Computed values

crystal	symmetry	case	functional	remark	result	experiment
V₂SiO₄	Fd3̄m, cubic	-	r²SCAN+U	-	surface oxygen vacancy formation energy 4.92 eV	-
NbSb3O8	P-1	-	DFT (r2SCAN)	-	density 5.99 g/cm³; atomisation energy per atom 4.93 eV atom⁻¹	-
Ta9C10	P-1	-	DFT (r2SCAN)	-	enthalpy of formation -0.52 eV atom⁻¹	-
CdGeN₂	Pna2₁, orthorhombic	-	DD-r²SCANH with spin-orbit coupling	-	bandgap difference (lowest direct − fundamental, DD-r2SCANH) 0.00 eV	-
Cs₂RbBi₂Ta₃O₁₂	Cm, monoclinic	-	r²SCAN+rVV10	-	enthalpy of formation -2.42 eV atom⁻¹	-
YPd4Cu6Au2	Cm	(100) surface, another cut	DFT (r2SCAN)	-	surface formation energy 1.40 J m-2	-
LaSbTe	P4/nmm	(001) surface	r²SCAN+rVV10	-	workfunction 5.46 eV	-
RbY₂Te₃	P6₃/mmc, hexagonal	-	r²SCAN+rVV10	-	enthalpy of formation -1.61 eV atom⁻¹	-
Sc₂SiO₅	P2₁/c, monoclinic	-	DD-r²SCANH	-	bandgap difference (lowest direct − fundamental, DD-r2SCANH) 0.24 eV	-
V₂Tc	I4/mmm, tetragonal	-	DFT (r2SCAN)	-	atomic volume 13.4 Å³/atom	-
Ti₆O₂N	P3̄1m, trigonal	-	DFT (r2SCAN)	-	enthalpy of formation -1.79 eV atom⁻¹	-
Ba2Fe2O5	P63/mmc	-	r²SCAN+U	-	calculated energy gap 1.87 eV	-
Ti2Ge	I4/mmm	-	DFT (r2SCAN)	-	atomic volume 16.3 Å³/atom	-
Nb2WRe5N12	Amm2	-	DFT (r2SCAN)	-	surface energy weighted by Wulff facet area fractions 1.71 J m-2; particle flatness (Wulff model) 1.01; crystal elongation from the Wulff construction 1.06; Wadell sphericity of the Wulff polyhedron 0.95; 5 nm particle formation energy -0.228 eV atom⁻¹	-
LuAl₂Te₂S₂	R3̄m, rhombohedral	-	HSE06+D3	-	net spin moment 0.00 Bohr magnetons per atom	-
La4Cu2Te3	C2/m	(10-3) surface	DFT (r2SCAN)	-	workfunction 2.76 eV	-
Fe₂NiAl₃	Pmmm, orthorhombic	neutral Fe vacancy	DFT (r2SCAN)	-	vacancy-induced change in total magnetic moment 2.23 μB	-
ThAu₂InAl	P4/nmm, tetragonal	(112) face	DFT (r2SCAN)	on (112), N next to Th, H to Au and Th	r2SCAN NH₃* dissociation barrier 0.88 eV; DFT-r2SCAN transition-state energy for bond cleavage in NH₃ -0.33 eV; dissociative chemisorption energy of NH₃ with fragments on neighbouring sites at the r²SCAN level -1.05 eV	-
TiW2Au	P42/mmc	(001) surface	DFT (r2SCAN)	on (001), next to Ti	r2SCAN H₂O* dissociation barrier 0.35 eV; DFT-r2SCAN transition-state energy for bond cleavage in H₂O -0.74 eV	-
Si₅O₄N₄	Pca2₁, orthorhombic	-	DFT (r2SCAN)	-	density 2.78 g/cm³; energy above the convex hull of competing phases 4 meV/atom; atomisation energy per atom 6.24 eV atom⁻¹	-
BaNiO₃	R3̄m, rhombohedral	-	r²SCAN+U	-	enthalpy of formation -1.84 eV atom⁻¹	-
Mg₁₁Mn₆Fe₆O₃₂	R32, rhombohedral	-	r²SCAN+U	-	compression modulus 161 GPa	-
BaCuO₂	P4₂/mmc, tetragonal	-	r²SCAN+U	-	density 6.41 g/cm³; energy above the convex hull of competing phases 29 meV/atom	-
AgAsS	Pnma, orthorhombic	-	hybrid DFT (HSE06)	-	calculated Eg^dir 0.71 eV	-
ordered Mg₀.₅Zn₀.₅Se	Pmn2₁, orthorhombic	-	r²SCAN+rVV10	-	enthalpy of formation -1.13 eV atom⁻¹	-
AgF	P63/mmc	-	DFT (r2SCAN)	-	net spin moment 0.00 Bohr magnetons per atom	-
Cu₆GaGe	R3̄m, rhombohedral	(101̄0) face	DFT (r2SCAN)	-	surface formation energy 1.20 J m-2	-
Ru₃Zn	C2/m, monoclinic	(001) face, sites: 2	the study of adsorption in the RPA (on RPBE's orbitals and structures)	-	E_top − E_other for CO (RPA, most favorable other site) -0.27 eV	-
Ra₇Ba₂₅O₃₂	P6̄m2, hexagonal	-	DFT (r2SCAN)	-	modulus of elasticity in shear 29 GPa; Young's modulus 76 GPa	-
CsCl-type YPd	-	(110) face	DFT (r2SCAN)	-	workfunction 3.21 eV	-
CuInZrSe₃	Cmcm, orthorhombic	-	hybrid DFT (HSE06)	-	calculated energy gap 0.57 eV	-
ZrSiTe	P4/nmm	-	r²SCAN+rVV10	-	compression modulus 53 GPa	bulk modulus = 40.9 GPa (single crystal, high-pressure single-crystal X-ray diffraction)